{"compound": "Y3HfO", "space_group": "Pm-3m", "method": "PBEsol", "cell volume per atom [A^3/atom]": 21.5}
{"compound": "CrMoP2", "space_group": "P-3m1", "system": "periodic 1/1 multilayer", "method": "HSE06", "cell volume per atom [A^3/atom]": 13.0}
{"compound": "SrCaO2", "space_group": "R-3m", "system": "periodic 1/1 multilayer", "method": "HSE06", "cell volume per atom [A^3/atom]": 15.5}
{"compound": "Ba2Sr2Hg3Ga", "space_group": "Pmm2", "system": "periodic 1/1 multilayer", "method": "PBEsol", "cell volume per atom [A^3/atom]": 33.3}
{"compound": "Sc4Ru2LiCu", "space_group": "P4/mmm", "system": "periodic 1/1 multilayer", "method": "PET-OMat-S (machine-learned potential)", "cell volume per atom [A^3/atom]": 17.2}
{"compound": "Ta4WRu3", "space_group": "P4/mmm", "method": "r2SCAN+SOC", "cell volume per atom [A^3/atom]": 16.0}
{"compound": "Ge4SPoTe2", "space_group": "Fmm2", "method": "PBEsol", "cell volume per atom [A^3/atom]": 25.6}
{"compound": "B2AsP", "space_group": "P-4m2", "system": "4 + 4 superlattice", "method": "LDA", "cell volume per atom [A^3/atom]": 12.4}
{"compound": "PdRu", "space_group": "P-6m2", "system": "1 + 1 superlattice", "method": "N12", "cell volume per atom [A^3/atom]": 14.0}
{"compound": "AgCu3Au3In", "space_group": "P3m1", "system": "periodic 2/2 multilayer", "method": "r2SCAN", "cell volume per atom [A^3/atom]": 16.0}
{"compound": "Ni2MnFe", "space_group": "Pmma", "system": "periodic 2/2 multilayer", "method": "PBEsol", "remark": "not the ground state", "cell volume per atom [A^3/atom]": 10.6}
{"compound": "Co4Al3Si", "space_group": "P4/mmm", "method": "r2SCAN", "cell volume per atom [A^3/atom]": 11.1}
{"compound": "Sc2SeSF2", "space_group": "P21/m", "system": "4 + 4 superlattice", "method": "PET-MAD-S 1.6 (machine-learned potential)", "cell volume per atom [A^3/atom]": 14.5}
{"compound": "2H-silver aluminate", "method": "OFR2", "cell volume per atom [A^3/atom]": 11.0, "experiment": "volume 11.09 Å³/atom (diffraction)"}
{"compound": "In2GaAlSb2As2", "space_group": "Cm", "system": "periodic 4/4 multilayer", "method": "LDA", "cell volume per atom [A^3/atom]": 28.1}
{"compound": "AgIn3SbAsSe2", "space_group": "Pmm2", "system": "1 + 1 superlattice", "method": "PET-OMAD-S (machine-learned potential)", "cell volume per atom [A^3/atom]": 29.3}